{"compound": "indium niobate", "space_group": "Cmmm", "system": "+1% biaxial strain in the (001) plane", "method": "GGA-PBEsol", "cell volume per atom [A^3/atom]": 12.5, "expt.": "unstrained InNbO4 (P2/c): volume 11.96 Å³/atom (diffraction)"}
{"compound": "BaCaRuO₄", "space_group": "I4mm", "method": "MACE-MPA-0 (machine-learned potential)", "cell volume per atom [A^3/atom]": 14.4}
{"compound": "Cu₂ScGaO₄", "space_group": "P3̄m1", "method": "GGA-PBEsol", "cell volume per atom [A^3/atom]": 11.7}
{"compound": "W₃O", "space_group": "P3̄1c", "method": "GGA-PBEsol", "cell volume per atom [A^3/atom]": 13.4}
{"compound": "inverse perovskite Ba₃PbO", "space_group": "Pm3̄m", "method": "GGA-PBEsol", "cell volume per atom [A^3/atom]": 32.2, "expt.": "volume 32.54 Å³/atom (diffraction)"}
{"compound": "NiCo2Te4", "space_group": "Fd-3m", "method": "r²SCAN", "cell volume per atom [A^3/atom]": 20.9}
{"compound": "ordered SnSe₁.₂₅S₀.₇₅", "space_group": "Cm", "system": "+4.5% uniaxial strain along [001]", "method": "PBE+D3(BJ)", "cell volume per atom [A^3/atom]": 25.4}
{"compound": "NiMn", "space_group": "Amm2", "system": "at 15 GPa", "method": "GGA-PBE", "cell volume per atom [A^3/atom]": 10.8, "expt.": "NiMn (P4/mmm) at ambient pressure: volume 11.89 Å³/atom (diffraction)"}
{"compound": "W₂Mo₂S₃Se₅", "space_group": "P3m1", "system": "-0.75% biaxial strain in the (0001) plane", "method": "PBE+D3(BJ)", "cell volume per atom [A^3/atom]": 18.6}
{"compound": "Eu₂OTe", "space_group": "R3̄m", "system": "+0.8% uniaxial strain along [11-20]", "method": "GGA-PBE", "cell volume per atom [A^3/atom]": 24.1}
{"compound": "Hg2SSe", "space_group": "P3m1", "method": "LDA", "cell volume per atom [A^3/atom]": 26.6}
{"compound": "TaSi₃C₂Ge₂", "space_group": "P3m1", "system": "at 6 GPa", "method": "rev-vdW-DF2", "cell volume per atom [A^3/atom]": 14.2}